Calculated properties

## monoclinic Ni1 O4 Te1(101) surface (P21/c), atoms: as cut
r²SCAN+U+rVV10 results
semilocal ionization energy: 7.91 eV
electron affinity Eea calculated with a semilocal XC functional: 6.14 eV

## m-tantalum trisulphide
r²SCAN+rVV10 results
magnetization M: 0.00 μ_B/atom

## V8N (C2/m)
DFT (r2SCAN) results
calculated band-gap energy: 0.00 eV

## hexagonal C1 Ge3 Mo5 (P63/mcm)
DFT (r2SCAN) results
magnetization M: 0.00 μ_B/atom

## tetragonal Au2 Na1 Zn9(110) surface (I41/amd)
DFT (r2SCAN) results
electron work function: 3.87 eV

## orthorhombic Cu2 Se1 Sn1 Te2(051) surface (Imm2)
r²SCAN+rVV10 results
γ_surf: 0.47 J m⁻²

## monoclinic Ag24 Ni1 P23 S24 (Cm)
DFT (r2SCAN) results
largest local moment: 0.45 Bohr magnetons
saturation magnetisation μ_0M_s: 0.00 T
energy by which FM order is favored over the best competing order: -2 meV per magnetic atom

## Bi2TiO5 (Cmc21)
r²SCAN+D4 results
magnetization M: 0.00 μ_B/atom

## orthorhombic Au1 Rb3 Sn4 (Pmmn)
DFT (r2SCAN) results
magnetization M: 0.00 μ_B/atom

## MgIn2SnN4 (I-42m)
DFT (r2SCAN) results
calculated density: 6.03 g cm⁻³
signed distance to the hull of all other phases (positive above): 19 meV atom⁻¹
cohesive energy Ec: 3.89 eV atom⁻¹

## orthorhombic Ir1 Si1 Ta1 (Pnma)
r²SCAN+rVV10 results
formation energy from the elements: -0.88 eV atom⁻¹

## Hf2NbMn3 (P63/mmc)
DFT (r2SCAN) results
largest local moment: 2.97 Bohr magnetons
saturation magnetisation μ_0M_s: 0.00 T
absolute spin polarisation at the Fermi level: 0.00 %
energy by which FM order is favored over the best competing order: -29 meV per magnetic atom

## VO2(B) (C2/m)
r²SCANh results
calculated band-gap energy: 0.37 eV
observed: band gap = 0.6 eV (give or take 0.1, in a phase that strain holds, at an unstated temperature, by infrared spectroscopy and ellipsometry, on a twinned crystal)

## TaB (Cmcm), (010) surface
DFT (r2SCAN) results
Ead (intact H2O, r2SCAN): -1.14 eV

## monoclinic Cu2 Ge1 S1 Te3 Zn1 (Cm)
RPBE results
remark: +4.04 eV on another face
carbon adsorption energy calculated with the RPBE functional: 4.32 eV

## hexagonal Pb3 Zr5(0001) surface (P63/mcm)
DFT (r2SCAN) results
Ead (intact H2, r2SCAN): -0.29 eV